| Crystal | Space group | Theory | Result | experimental value |
|---|---|---|---|---|
| AuHoIn | P-62m | r²SCAN | ħω_p,a 1.7 eV; ωp (E ∥ c) 5.5 eV | - |
| pyrite-type P2Si | - | r²SCAN | ħΩ_p 2.8 eV; RMS Fermi speed 0.62 ×10⁶ m/s; logarithmic average phonon frequency ω_log 32 meV; root-mean-square phonon energy ħω_2 weighted by electron–phonon coupling 37 meV; product λ⟨ω²⟩ of electron-phonon coupling strength and mean-square phonon energy 230 meV²; phonon energy ħω where cumulative λ(ω) reaches λ/2 34 meV | - |
| Fe4Ir2GaSi | P-4m2 | GGA-PBEsol | majority-spin plasma energy 3.3 eV; Fermi-level DOS of majority-spin electrons 0.17 per eV per atom; e–ph coupling parameter λ_maj of majority-spin electrons 0.15; transport EPC parameter in the majority spin channel 0.16; plasma frequency of the minority-spin carriers 1.7 eV; minority-spin electronic density of states N_↓(EF) 0.31 per eV per atom | - |
| InS4Sc6 | Cmcm | r²SCAN | ħΩ_p 2.2 eV; RMS Fermi speed 0.26 ×10⁶ m/s; N(EF) for both spins 0.51 per eV per atom; electron–phonon coupling constant λ 0.38; electron–phonon transport coupling constant λtr 0.41; median phonon energy weighted by α_tr²F(ω)/ω 19 meV | - |
| B2Ru3Tb | P6/mmm | r²SCAN | ħω_p,a 4.0 eV; ωp (E ∥ c) 5.5 eV | - |
| ErGa3 | Pm-3m | r²SCAN | ħΩ_p 7.4 eV; RMS Fermi speed 0.94 ×10⁶ m/s; logarithmic average phonon frequency ω_log 12 meV; root-mean-square phonon energy ħω_2 weighted by electron–phonon coupling 14 meV; product λ⟨ω²⟩ of electron-phonon coupling strength and mean-square phonon energy 140 meV²; phonon energy ħω where cumulative λ(ω) reaches λ/2 12 meV | - |
| BiLaS | P4/nmm | PBEsol + spin-orbit coupling | ħω_p,a 5.0 eV; ωp (E ∥ c) 1.2 eV | - |
| AgLaSb2 | P4/nmm | r²SCAN | ħω_p,a 5.5 eV; ωp (E ∥ c) 0.94 eV | plasma energy = 5.01 eV (single crystal, in the basal plane, 295 K, reflectivity) |
| C2Ga2TiV3 | P3m1 | r²SCAN | ħω_p,a 3.3 eV; ωp (E ∥ c) 2.2 eV | - |
| MgZn2-type Re2Sc | - | PBEsol + spin-orbit coupling | ħΩ_p 3.7 eV; RMS Fermi speed 0.36 ×10⁶ m/s; logarithmic average phonon frequency ω_log 18 meV; root-mean-square phonon energy ħω_2 weighted by electron–phonon coupling 20 meV; product λ⟨ω²⟩ of electron-phonon coupling strength and mean-square phonon energy 200 meV²; phonon energy ħω where cumulative λ(ω) reaches λ/2 18 meV | - |
| D022 Al3Ti | I4/mmm | r²SCAN | ħΩ_p 4.4 eV; RMS Fermi speed 0.54 ×10⁶ m/s; logarithmic average phonon frequency ω_log 31 meV; root-mean-square phonon energy ħω_2 weighted by electron–phonon coupling 34 meV; product λ⟨ω²⟩ of electron-phonon coupling strength and mean-square phonon energy 190 meV²; phonon energy ħω where cumulative λ(ω) reaches λ/2 33 meV | - |
| Ni2SnY2 | Immm | PBEsol + spin-orbit coupling | ħΩ_p 3.6 eV; RMS Fermi speed 0.38 ×10⁶ m/s; N(EF) for both spins 0.66 per eV per atom; electron–phonon coupling constant λ 0.38; electron–phonon transport coupling constant λtr 0.40; median phonon energy weighted by α_tr²F(ω)/ω 14 meV | - |
| Au2Ho | I4/mmm | r²SCAN | ħΩ_p 5.1 eV; RMS Fermi speed 0.79 ×10⁶ m/s; N(EF) for both spins 0.33 per eV per atom; electron–phonon coupling constant λ 0.22; electron–phonon transport coupling constant λtr 0.22; median phonon energy weighted by α_tr²F(ω)/ω 8.7 meV | - |
| KC8 | Fddd | r²SCAN | ħΩ_p 4.2 eV; RMS Fermi speed 0.63 ×10⁶ m/s; logarithmic average phonon frequency ω_log 66 meV; root-mean-square phonon energy ħω_2 weighted by electron–phonon coupling 120 meV; product λ⟨ω²⟩ of electron-phonon coupling strength and mean-square phonon energy 6600 meV²; phonon energy ħω where cumulative λ(ω) reaches λ/2 120 meV | plasma energy = 5.8 eV (unscreened, graphite intercalation compound, EELS) |
| AsSb3Zr5 | P63/mcm | r²SCAN | ħΩ_p 3.2 eV; RMS Fermi speed 0.35 ×10⁶ m/s; logarithmic average phonon frequency ω_log 15 meV; root-mean-square phonon energy ħω_2 weighted by electron–phonon coupling 17 meV; product λ⟨ω²⟩ of electron-phonon coupling strength and mean-square phonon energy 220 meV²; phonon energy ħω where cumulative λ(ω) reaches λ/2 15 meV | - |
| GaRhY | Pnma | r²SCAN | ħΩ_p 3.7 eV; RMS Fermi speed 0.41 ×10⁶ m/s; logarithmic average phonon frequency ω_log 11 meV; root-mean-square phonon energy ħω_2 weighted by electron–phonon coupling 14 meV; product λ⟨ω²⟩ of electron-phonon coupling strength and mean-square phonon energy 110 meV²; phonon energy ħω where cumulative λ(ω) reaches λ/2 12 meV | - |